Computed values

- Cr<sub>3</sub>ZnFe<sub>8</sub>O<sub>16</sub> (chromium zinc iron oxide) [P-4m2, no. 115]: PBE+U lattice parameter along the a axis 6.223 Å, cell length c 8.164 Å
- ordered CdSe<sub>0.2</sub>Te<sub>0.8</sub> [R3m, no. 160]: PBEsol lattice parameter along the a axis 4.538 Å, cell length c 55.48 Å, ρ 5.797 g/cc, mean nearest-neighbour distance 2.757 Å
- Dy<sub>2</sub>FeGa<sub>2</sub> intermetallic [C2/m, no. 12]: PBE lattice parameter along the a axis 10.66 Å, cell length b 4.262 Å, cell length c 10.37 Å, β angle of the conventional unit cell 117.5 deg
- SrSnS<sub>3</sub> (strontium tin sulfide) [Amm2, no. 38], at 4.5 GPa: PBE lattice parameter along the a axis 5.180 Å, cell length b 7.403 Å, cell length c 6.182 Å, ρ 4.238 g/cc, mean nearest-neighbour distance 2.622 Å, smallest first-neighbour distance of tin 2.498 Å
- TiMn4Al8 [I4/mmm]: PBE lattice parameter along the a axis 8.627 Å, cell length c 4.877 Å, ρ 4.424 g/cc, mean nearest-neighbour distance 2.537 Å, smallest first-neighbour distance of manganese 2.439 Å, distance from manganese to the furthest atom in its first coordination sphere 2.584 Å
- MnCo<sub>2</sub>Ge (manganese cobalt germanide) [Fm-3m, no. 225]: PBE lattice parameter along the a axis 5.732 Å, ρ 8.655 g/cc, mean nearest-neighbour distance 2.482 Å; vs measured: a = 5.743 Å (L21, 298 K)
- CoPd intermetallic [P-6m2, no. 187], -1.2% uniaxial strain along [11-20]: PBEsol lattice parameter along the a axis 2.653 Å, cell length c 4.198 Å, ρ 10.82 g/cc, mean nearest-neighbour distance 2.595 Å, smallest first-neighbour distance of palladium 2.595 Å, distance from palladium to the furthest atom in its first coordination sphere 2.653 Å
- SnPtS<sub>4</sub> (tin platinum sulfide) [P2/m, no. 10], -2% biaxial strain in the (100) plane: PBE+D3(BJ) lattice parameter along the a axis 5.456 Å, cell length b 3.556 Å, cell length c 6.126 Å, ρ 6.177 g/cc, mean nearest-neighbour distance 2.414 Å, smallest first-neighbour distance of tin 2.526 Å
- CoAgCu3 [Imm2]: PBE lattice parameter along the a axis 2.643 Å, cell length b 3.662 Å, cell length c 13.44 Å, ρ 9.123 g/cc, mean nearest-neighbour distance 2.539 Å, smallest first-neighbour distance of silver 2.643 Å
- Pt<sub>3</sub>MgN<sub>3</sub>F<sub>3</sub> [Pm, no. 6]: PBE lattice parameter along the a axis 6.334 Å, cell length b 3.020 Å, cell length c 7.674 Å, ρ 8.436 g/cc, mean nearest-neighbour distance 1.924 Å, β angle of the conventional unit cell 108.1 deg
- LuAuGe (lutetium gold germanide) [P6<sub>3</sub>mc, no. 186]: PBE lattice parameter along the a axis 4.448 Å, cell length c 7.170 Å, ρ 12.02 g/cc, mean nearest-neighbour distance 2.751 Å, smallest first-neighbour distance of lutetium 2.946 Å, distance from lutetium to the furthest atom in its first coordination sphere 3.585 Å; vs measured: a = 4.378, c = 7.114 Å (X-ray diffraction)
- CoMnV<sub>2</sub>O<sub>7</sub> (cobalt manganese vanadium oxide) [C2, no. 5], +1.5% uniaxial strain along [010]: PBEsol lattice parameter along the a axis 6.202 Å, cell length b 8.581 Å, cell length c 4.993 Å, ρ 4.195 g/cc, mean nearest-neighbour distance 1.780 Å, smallest first-neighbour distance of oxygen 1.688 Å
- SnZrS<sub>2</sub>Se<sub>2</sub> [C2, no. 5], +1.5% uniaxial strain along [010]: PBE lattice parameter along the a axis 8.597 Å, cell length b 10.70 Å, cell length c 6.035 Å, ρ 3.611 g/cc, mean nearest-neighbour distance 2.467 Å, smallest first-neighbour distance of selenium 2.554 Å
- In<sub>2</sub>NP [R3m, no. 160]: PBE lattice parameter along the a axis 3.880 Å, cell length c 38.56 Å, ρ 5.441 g/cc, mean nearest-neighbour distance 2.315 Å, smallest first-neighbour distance of nitrogen 2.185 Å, distance from nitrogen to the furthest atom in its first coordination sphere 2.320 Å
- Fe4Co3Pt [Cmmm], +2% uniaxial strain along [010]: PBE lattice parameter along the a axis 5.776 Å, cell length b 11.84 Å, cell length c 2.848 Å, ρ 10.15 g/cc, mean nearest-neighbour distance 2.481 Å, smallest first-neighbour distance of cobalt 2.454 Å
- Ca4Mn6O13 [Fmm2]: PBE+U lattice parameter along the a axis 12.42 Å, cell length b 12.42 Å, cell length c 8.764 Å
- TaNb<sub>5</sub>N<sub>6</sub> (tantalum niobium nitride) [C2/m, no. 12], -1% biaxial strain in the (001) plane: PBEsol lattice parameter along the a axis 15.90 Å, cell length b 3.045 Å, cell length c 5.446 Å, ρ 9.721 g/cc, mean nearest-neighbour distance 2.146 Å, smallest first-neighbour distance of nitrogen 2.093 Å
- ordered NbAs<sub>0.25</sub>P<sub>0.75</sub> [C2, no. 5]: PBE lattice parameter along the a axis 4.779 Å, cell length b 11.51 Å, cell length c 4.779 Å, ρ 6.819 g/cc, mean nearest-neighbour distance 2.549 Å, β angle of the conventional unit cell 90.45 deg
- PbSb2O6-type SrSb<sub>2</sub>O<sub>6</sub>: PBEsol lattice parameter along the a axis 5.304 Å, cell length c 5.378 Å, ρ 5.412 g/cc, mean nearest-neighbour distance 2.066 Å, smallest first-neighbour distance of oxygen 2.007 Å, distance from oxygen to the furthest atom in its first coordination sphere 2.007 Å; vs measured: a = 5.272, c = 5.366 Å
- HfGeZr<sub>2</sub>O<sub>8</sub> [P-42m, no. 111]: PBE lattice parameter along the a axis 5.091 Å, cell length c 5.082 Å, ρ 7.080 g/cc, mean nearest-neighbour distance 1.972 Å
- Re6SnGeC2 [P4/mmm]: PBEsol lattice parameter along the a axis 4.089 Å, cell length c 8.183 Å, ρ 16.17 g/cc, mean nearest-neighbour distance 2.209 Å
- karrooite (Ti<sub>2</sub>MgO<sub>5</sub>): PBE lattice parameter along the a axis 3.755 Å, cell length b 9.814 Å, cell length c 10.12 Å, ρ 3.565 g/cc, mean nearest-neighbour distance 1.900 Å, smallest first-neighbour distance of titanium 1.814 Å; vs measured: a = 3.739, b = 9.719, c = 10.016 Å (powder XRD, on the paper's own axes), density 3.58 g/cm³
- WSTe [R3m, no. 160], at 2 GPa: PBE+D3(BJ) lattice parameter along the a axis 3.300 Å, cell length c 18.73 Å, ρ 9.692 g/cc, mean nearest-neighbour distance 2.513 Å, ⟨d⟩ from the W site to its 3 NNs 2.415 Å
- VLiOF<sub>2</sub> [C2/c, no. 15]: PBE+U lattice parameter along the a axis 9.755 Å, cell length b 8.900 Å, cell length c 5.320 Å, β angle of the conventional unit cell 98.60 deg